Calculated properties

Crystal  Space group  System  Theory  Remark  Result  measured
rhombohedral Sr₂YSbO₆  R-3, no. 148  (11-20) surface, 5.9 Å thick film  r2SCAN+D3(BJ)-ATM  -  IP 5.70 eV  -
monoclinic KB₃H₈  P2₁/m, no. 11  aluminum-on-boron substitution (4-fold site), 1/12 substitution  DFT (r2SCAN)  -  energy of substitution 0.54 eV  -
wurtzite ZnS  -  tellurium-on-sulfur substitution, 25% Te doping  hybrid DFT (HSE06)  -  calculated largest eigenvalue gap in the neighborhood of the Fermi level 1.192 eV; calculated gap between the highest occupied and lowest unoccupied levels 1.192 eV  undoped ZnS (2H, P63mc): band gap 3.91 eV (2 K, gap at Gamma)
triclinic LiC₂HO₂  P-1, no. 2  (010) surface, 14.1 Å thick film  DFT (LDA)  -  IP 6.54 eV  -
tetragonal Y₃NbRu₄  P4/mmm, no. 123  cobalt-on-ruthenium substitution (8-fold site), 1/16 substitution  DFT (r2SCAN)  -  cell parameter a 3.297 Å; c-axis length 13.58 Å; ⟨d⟩ from the doped site to its 8 NNs 2.885 Å; relative variation of the volume per atom -0.320 %  -
zinc-blende SiGe  F-43m  Re substituting for Si, 1 in 27  DFT (r2SCAN)  -  net spin magnetisation per cell 1 μ_B; highest spin magnetic moment among all atomic sites 0.663 μ_B  -
orthorhombic ZnInNO  Pca2₁, no. 29  (100) surface, 5.9 Å thick film  SOGGA  -  E_vac − E_CBM 4.42 eV  -
fergusonite LaNbO₄  -  ruthenium-on-niobium substitution, 12.5% Ru doping  hybrid DFT (HSE06)  doubtful  calculated largest eigenvalue gap in the neighborhood of the Fermi level 2.091 eV  undoped LaNbO4 (monoclinic fergusonite, C2/c): band gap 4.35 eV (powder, UV-vis diffuse reflectance)
hexagonal La₂PdAgGe₂  P-6m2, no. 187  (11-20) surface, 4.4 Å thick film  WC  doubtful: it includes the strain energy of another functional's geometry  γ_surf 1.26 J/m2  -
trigonal CaLaPd₂As₂  P-3m1, no. 164  -  PET-OMat-S (machine-learned potential)  -  formation energy -1.12 eV atom⁻¹  -
tetragonal TaNi  P4/nmm, no. 129  (001) surface, 11.5 Å thick film  WC  -  electron work function 3.80 eV  -
cubic LaYAg₂  Fm-3m, no. 225  (110) surface, 7.8 Å thick film  DFT (PBEsol)  -  electron work function 3.10 eV  -